Formula, Space group, System, Functional, Remark, Theoretical band gap [eV], observed
tin monophosphide, #160, -, HSE06+D3(BJ), doubtful, 0.21, -
TiNi5, Cmmm, -, HSE06 hybrid DFT, -, 0.00, -
SnZrTe, #129, -, HSE06 hybrid DFT, -, 0.00, -
BaY2S2Se2, Cccm, -, AM05, -, 2.15, -
Ga2In2AsSbP2, #6, -, HSE06 hybrid DFT, -, 0.68, -
α-SnS, Pnma, -2.4% biaxial strain in the (010) plane, B1WC, -, 1.52, "unstrained SnS (orthorhombic, Pnma): band gap 1.07 eV (ceramic)"
InGeBiS, P3m1, -, LDA (VWN), -, 0.36, -
NdCsS2, #194, "(0001) biaxial strain, ε = +1.5%", HSE06 hybrid DFT, -, 3.13, -
Al4NiRhRu2, #25, "ε_[100] = -2%, uniaxial", HSE06 hybrid DFT, -, 0.00, -
SnZrTe4, #156, -, rVV10, -, 0.00, -
CsAgBr2, R-3m, -, HSE06 hybrid DFT, -, 3.55, -
Rh2In3, P-3m1, -2.4% uniaxial strain along [0001], SCAN, -, 0.00, -
Ba2ScO3, Immm, +1.5% uniaxial strain along [001], r2SCAN-L, -, 0.00, -
layered lithium niobite, -, "(11-20) biaxial strain, ε = +2.4%", r2SCANh, -, 2.15, -
LN-type zinc metastannate, -, "ε_[1-100] = +3%, uniaxial", r2SCAN meta-GGA, -, 1.87, unstrained ZnSnO3 (R3c): band gap 3.4 eV
PbHfO4, #119, at the lattice parameters of HfSnO4, HSE06 hybrid DFT, -, 3.25, -
TlLiS2, #115, -, B3LYP, -, 2.13, -
Pt4GaSi, P4/mmm, -, HSE06 hybrid DFT, -, 0.00, -
FrGe2F5, #139, -, r2SCAN meta-GGA, -, 3.19, -
Ga5N2As3, R3m, -, BLYP, -, 0.00, -
Cd5PbS6, #146, at the lattice parameters of PbCd5Se6, HSE06 hybrid DFT, -, 1.67, -
Rh2W5Ta, #115, -, HSE06 hybrid DFT, -, 0.00, -
Zn2MgS3, #119, -, DFT-LDA, -, 2.23, -
RbNaTe, P4/nmm, -, HSE06 hybrid DFT, -, 2.73, -
PtSnS3Se, #12, -, HSE06 hybrid DFT, -, 1.55, -
SrCaO2, P4/mmm, at 4 GPa, DFT-LDA, -, 3.15, -
ZnMg3O4, #25, "(001) biaxial strain, ε = +1.5%", DFT (PBEsol), -, 1.77, -
Cd4S3Se, #139, "ε_[100] = +2%, uniaxial", r2SCAN-L, -, 0.34, -
ZnPbSSe, #156, -, r2SCAN meta-GGA, -, 1.70, -
Zn3CdSe4, #156, -, HISS+SOC, -, 2.16, "Zn3CdSe4 (alloy, F-43m): band gap 2.46 eV (film, 15 K, photoluminescence)"
CdLi2GeSe2Te2, #42, "(010) biaxial strain, ε = -1%", HSE06 hybrid DFT, -, 1.44, -
K3CsSe2, #115, -, r2SCAN+D3(BJ), -, 2.17, -